According to SCAN, LaPtGaN [P4/nmm] (+2.4% uniaxial strain along [100], other dimensions held) has a computed electronic band gap of 0.0 eV.
According to HSE06@PBE, Zn<sub>6</sub>SSe<sub>2</sub>Te<sub>3</sub> [Pm, monoclinic] ((001) biaxial strain, ε<sub>∥</sub> = +3%, ε<sub>⊥</sub> = 0) has a computed electronic band gap of 1.7 eV.
At the HSE level, B<sub>4</sub>P<sub>3</sub>As [I-42m, tetragonal] (uniaxial [001] strain of -2%) shows a computed electronic band gap of 1.5 eV.
According to HSE, Sr<sub>3</sub>SiO [Pnma, orthorhombic] (+4.5% shear, axes [010] and [001]) has a computed electronic band gap of 0.8 eV. In experiments on Sr3SiO (Pnma), the optical gap is 0.84 eV (from a Tauc plot for a direct gap, at room temperature, by diffuse reflectance, on a pressed powder).
At the GGA-PBEsol level, VMo<sub>5</sub>Sn<sub>2</sub> [P-4m2, tetragonal] shows a computed electronic band gap of 0.0 eV.
At the HSE06+D3(BJ) level, C<sub>14</sub>N<sub>2</sub>H<sub>6</sub>SeS [P1, triclinic] (at a pressure of 6 GPa) shows a computed electronic band gap of 1.9 eV.
According to HSE, CaMg<sub>2</sub>CdTe<sub>3</sub>Se [C2/m, monoclinic] has a computed electronic band gap of 1.0 eV.
According to BLYP, CdHg<sub>3</sub>S<sub>4</sub> [P-43m, cubic] (lattice parameters set to MgHg<sub>3</sub>S<sub>4</sub> values) has a computed electronic band gap of 0.0 eV.
At the HSE level, Ba<sub>3</sub>N<sub>2</sub> [P-3m1, trigonal] shows a computed electronic band gap of 0.0 eV.
At the GW (G0W0 from PBE) level, CuCl [F-43m, cubic] (lattice parameters set to CuBr values) shows a computed electronic band gap of 1.0 eV. Measurements on unstrained CuCl (F-43m) find a band gap of 3.4 eV (direct).
At the r²SCAN level, CaPbSn<sub>2</sub>Te<sub>4</sub> [Imma, orthorhombic] (Imma ordered phase, 46% dissimilar pairs) shows a computed electronic band gap of 0.8 eV.
At the evGW0@PBEsol level, MgCd4S2Se3 [R3m] shows a computed electronic band gap of 1.7 eV.
At the HSE level, Cu<sub>6</sub>Sn<sub>5</sub> [C2/c, monoclinic] shows a computed electronic band gap of 0.0 eV. Experiment gives Cu6Sn5 (C2/c) a band gap of 0 eV (metallic, no gap).
At the PBEsol+SOC level, Ta<sub>5</sub>WMo<sub>4</sub> [P4/mmm, tetragonal] shows a computed electronic band gap of 0.0 eV.
According to LDA, Pd<sub>5</sub>NiGe<sub>4</sub> [Pm, monoclinic] (uniaxial [100] strain of +0.75%) has a computed electronic band gap of 0.0 eV.
At the HSE level, Ag2BiGaS4 [I-42m] shows a computed electronic band gap of 1.3 eV.